Computed values

crystal	symmetry	case	method	atomic volume [Å³/atom]	measured
In4P3Te	Pm-3m, no. 221	-	SCAN	22.9	-
In2CuAgTe4	I-42m, no. 121	-	LDA	30.3	-
ScSnTe	P4/nmm	-	PET-OMat-S (machine-learned potential)	25.3	-
RuHfY4	P4/mmm, no. 123	-	r²SCAN	27.3	-
BaTe3	C2/m	-	PET-OMat-S (machine-learned potential)	38.7	-
Ga3Y6Mg2Si	I4mm, no. 107	-2.4% biaxial strain parallel to (001)	MACE-MPA-0 (machine-learned potential)	24.1	-
ordered SnPbS0.5Se1.5	R3m, no. 160	-	HSEsol	26.6	-
fergusonite NbLaO4	-	-1% biaxial strain parallel to (010)	PET-OMAD-S (machine-learned potential)	13.9	unstrained NbLaO4 (C2/c): volume 13.85 Å³/atom (diffraction)
CdSiP2 chalcopyrite	-	-	r²SCAN	21.2	-
BaSb2Bi	C2/m, no. 12	-	r2SCAN+D3(BJ)-ATM	36.6	-
Pd2Ta	Immm, no. 71	-	optPBE-vdW	16.0	volume 15.36 Å³/atom (diffraction)
ordered Mg0.75Hg0.25S	P-43m, no. 215	under uniaxial strain of -2.25% in the [001] direction	r²SCAN	23.3	-
B2S3	Cmc21, no. 36	under uniaxial strain of +0.5% in the [100] direction	r²SCAN	14.4	unstrained B2S3 (P21/c): volume 20.04 Å³/atom (diffraction)
Y3GaC	Pm-3m	-	PBEsol	22.2	-
Cd2GeTe4	I-4	-	HSE06	33.8	-
RbFr2H3	I4/mmm, no. 139	-	r²SCAN	32.1	-
SnNiSb	Pmn21, no. 31	-	PBEsol	20.3	-
YTeH	P-6m2	-2.4% uniaxial strain along [0001]	SevenNet-0+D3(BJ) (machine-learned potential)	18.4	-
spinel Ga2ZnO4	Fd-3m, no. 227	-	GFN1-xTB (tight binding)	11.7	-
ZnNiRuTi	Pmmm, no. 47	-	PBEsol	12.8	-
Zn2AgCuRb2Se4	C2/m, no. 12	under uniaxial strain of -2.4% in the [100] direction	PBEsol	25.6	-
V2Nb2Ta	Cmcm, no. 63	-	r²SCAN	16.2	-
1T-HfS2	P-3m1, no. 164	P = 1.5 GPa	PET-MAD-S 1.6+D3(BJ) (machine-learned potential)	21.4	-
ordered Cd0.25Zn0.75S0.25Te0.75	Amm2, no. 38	-	OFR2	27.0	-